Calculations on BaRu3Sn6 (Cmcm) with DFT-r2SCAN yield a net magnetic moment μ of 0.00 μB per atom. Calculations on Nb2O6RbSr (P4/mmm) with r2SCAN+rVV10 yield a net magnetic moment μ of 0.00 μB per atom. Calculations on SrGeO3 (Pm-3m) with r2SCANh yield a net magnetic moment μ of 0.00 μB per atom. Calculations on MgNi4O8 (R3m) with r2SCAN+U yield a net magnetic moment μ of 0.00 μB per atom. Calculations on Mo7SeF48 (Im-3m) with HSE06+D3 yield a net magnetic moment μ of 0.00 μB per atom. With DFT-r2SCAN, we obtain for Cu3Sn4 (C2/m) a net magnetic moment μ of 0.00 μB per atom. Calculations on cubic perovskite FeO3Sr (Pm-3m) with DFT-r2SCAN yield a net magnetic moment μ of 0.79 μB per atom. When it is measured, the saturation moment per atom is 0.7 μB (in a saturating field, 4 K, pulsed-field magnetization along [111]). Calculations on MnO6Sn2 (P4_2/mnm) with r2SCAN+U+rVV10 yield a net magnetic moment μ of 0.33 μB per atom. With DFT-PBEsol, we obtain for CuNb6Pt (Pm-3) a net magnetic moment μ of 0.00 μB per atom. Calculations on AsS4Sc5 (Immm) with r2SCAN+rVV10 yield a net magnetic moment μ of 0.00 μB per atom. Calculations on Ca2Ir2Si (C2/c) with DFT-r2SCAN yield a net magnetic moment μ of 0.00 μB per atom. With r2SCAN+U, we obtain for Cu7MnO28Sr16 (P1) (remark: the magnetic order is undecided) a net magnetic moment μ of 0.08 μB per atom. Calculations on C6H7NBrCl (Pca2_1) with r2SCAN+rVV10 yield a net magnetic moment μ of 0.00 μB per atom. Calculations on As2BaNi3 (C2/m) with DFT-r2SCAN yield a net magnetic moment μ of 0.00 μB per atom. Calculations on CHf2Se MAX phase with r2SCAN+rVV10 yield a net magnetic moment μ of 0.00 μB per atom. Calculations on Al18In17P36V (Pm) with r2SCANh (remark: the magnetic order is undecided) yield a net magnetic moment μ of 0.03 μB per atom. With HSEsol, we obtain for Bi2BrO4Sm (P4/mmm) (remark: 4f moments left out) a net magnetic moment μ of 0.00 μB per atom. Calculations on As7Ni12Y2 (P-6) with DFT-r2SCAN yield a net magnetic moment μ of 0.00 μB per atom. Calculations on Tc2Ti3Zn (P4/mmm) with DFT-r2SCAN yield a net magnetic moment μ of 0.00 μB per atom. With DFT-r2SCAN, we obtain for AsCdInTe (R3m) a net magnetic moment μ of 0.00 μB per atom. With DFT-HSE06, we obtain for BiO4Sc (P2/c) a net magnetic moment μ of 0.00 μB per atom. Calculations on ZnBe3Se4 (I-42m) with r2SCAN+rVV10 yield a net magnetic moment μ of 0.00 μB per atom. Calculations on Ti2SiN (P63/mmc) with DFT-r2SCAN yield a net magnetic moment μ of 0.00 μB per atom. With DFT-r2SCAN, we obtain for Ag3I6MnO18 (P-1) (remark: the magnetic order is undecided) a net magnetic moment μ of 0.14 μB per atom.